Calculated properties

[PBEsol+D3(BJ)] Sn2SSe3 (P21/m): calculated bandgap energy = 0.66 eV
[HSE06@PBE] SnSiO4 (110) (C2221), 10.2 Å film: calculated bandgap energy = 4.24 eV
[PBEsol] auricupride (AuCu3), (111) slab, 8.6 Å film: calculated bandgap energy = 0.00 eV [experiment: bulk AuCu3 (Pm-3m): band gap 0 eV (a metal, no gap)]
[HSE06] Ge (001) (P43212), 10.7 Å film, hydrogen-capped: calculated bandgap energy = 1.69 eV
[HSE06] YSc2InAlN5 (Imm2): calculated bandgap energy = 1.87 eV
[HSE06@PBE] SnHf2GeO8 (Immm): calculated bandgap energy = 3.60 eV
[PBE+D3(BJ)] Ga2In2P2SbAs (Cm): calculated bandgap energy = 0.00 eV
[HSEsol] Al3In2As3P2 (Imm2): calculated bandgap energy = 1.51 eV
[PBEsol] GaCa (100) (Cmcm), 5.9 Å film: calculated bandgap energy = 0.00 eV
[HSE06@PBE] ZrSe2 (100) (Pca21), 13.3 Å film: calculated bandgap energy = 1.65 eV [experiment: bulk ZrSe2 (P-3m1): optical gap 1.2 eV (nominal composition, actually Se-deficient, optical measurements)]
[PBE] chalcopyrite AlCuTe2 (110), 8.6 Å film: calculated bandgap energy = 0.99 eV [experiment: bulk AlCuTe2 (I-42d): band gap 2.06 eV (approximate)]
[HSE06@PBE] MgCdSe2 (P3m1), (11-20) surface, 4.3 Å film: calculated bandgap energy = 3.38 eV
[LDA] SrCaH4 (Pmc21), (010) surface, 13.9 Å film: calculated bandgap energy = 2.64 eV
[rev-vdW-DF2] ZrTe5 (Cmcm): calculated bandgap energy = 0.00 eV [experiment: band gap 0.01 eV (orthorhombic Cmcm, single crystal, 2 K, magneto-optical transmission)]
[PBEsol] Ir3Co (Pm-3m): calculated bandgap energy = 0.00 eV
[LDA] WSSe (P-3m1): calculated bandgap energy = 0.79 eV [experiment: WSSe (P3m1): optical gap 1.89 eV (film, 1 layer, 4 K, reflectance contrast and photoluminescence)]
[HSE06@PBE] Si3N4, (0001) thin film, about 7 Å thick, with Sb for the outermost N: calculated bandgap energy = 2.31 eV
[PBE] Zn2CaAs2 (P-3m1): calculated bandgap energy = 0.39 eV
[RPBE] MgGeO3 (100) (C2/m), 12.4 Å film: calculated bandgap energy = 2.56 eV [experiment: bulk MgGeO3 (Pbca): optical gap 5.68 eV (polycrystal, 295 K, diffuse reflectance)]
[AM05] Li2O (Fm-3m): calculated bandgap energy = 4.96 eV [experiment: optical gap 6.6 eV (optical absorption)]
[PBE+U] CdCuAl4O8 (F-43m): calculated bandgap energy = 0.00 eV
[revPBE+D3(BJ)] vacancy-ordered double perovskite SnRb2Br6 (111) (Fm-3m), 19.1 Å film: calculated bandgap energy = 1.47 eV
[PBEsol] TaAlO4 (001) (C2/m), 12.3 Å film: calculated bandgap energy = 3.83 eV
[HSE06] orthorhombic SiP (Cmc21), sheet, 2 layers: calculated bandgap energy = 2.24 eV [experiment: bulk SiP (Cmc21): band gap 1.71 eV]